First-principles data

Compound  Symmetry  Case  experiment  Method  Remark  Result
Pd5Ge7  No. 107  -  -  r²SCAN  -  lowest Γ-point phonon frequency excluding acoustic modes (imaginary reported as negative) 55.16 cm⁻¹
CaLaPt  Cmcm  -  -  BEEF-vdW  -  ΔE_f -0.78 eV per atom
Mo3Cu2Al3  P3m1  -  -  PET-OMat-S (machine-learned potential)  -  compression modulus 138 GPa
Al3PAs2  No. 156  +0.8% (0001) biaxial strain  -  HSE  -  computed lowest direct band-gap energy E_dir 2.941 eV
Al2In3P5  No. 119  -  Al2In3P5 (alloy, P63mc): band gap 2.23 eV (nanostructure, 300 K, photoluminescence)  r²SCAN  -  computed lowest direct band-gap energy E_dir 1.659 eV
WSnCu6Se4S4  No. 44  biaxially strained by +2.4% in the (010) plane, cell otherwise fixed  -  GGA-PBEsol  -  elastic strain energy 9.771 meV per atom; average in-plane stress (σ_xx + σ_yy)/2 (tensile > 0) 3.018 GPa
TlSe-type InKS2  No. 140  -  -  GGA-PBEsol  -  ΔE_f -0.95 eV per atom
mercuric cyanamide (HgCN2)  No. 14  under uniaxial strain of -2.4% in the [001] direction  -  r2SCAN+rVV10  without LO-TO splitting  highest phonon wavenumber at q = 0 (without LO–TO splitting) 2105 cm⁻¹
GaInLi2Se4  No. 82  under 8 GPa  -  r²SCAN  -  static ε_r 7.9
Cu2Ir  No. 164  -  -  optB88-vdW  -  cell volume per atom 13.1 Å^3/atom
rutile germanium oxide  No. 136  -  formation enthalpy -580.2 kJ/mol (crII, 298.15 K)  RPA@r2SCAN  -  ΔE_f -1.88 eV per atom
Zn2HgCdTe4  No. 111  -  -  HSE  -  ΔE_f -0.52 eV per atom
Ga2CuAgSe4  No. 121  -  -  HSE  -  computed lowest direct band-gap energy E_dir 0.854 eV; direction-averaged hole mass m_h (harmonic mean) 0.262 m_e
Rh3Zn5  Cmmm  -  -  r2SCAN+SOC  -  computed VBM–CBM gap 0.00 eV
GaCu2TiLa  No. 119  -  -  GGA-PBEsol  doubtful  ρ(300 K) 87.5 μΩ-cm
ZnV2O6  Amm2  +2% biaxial strain in the (001) plane  unstrained ZnV2O6 (C2/m): smallest direct gap 2.6 eV (powder, diffuse reflectance)  r²SCAN  -  computed lowest direct band-gap energy E_dir 2.092 eV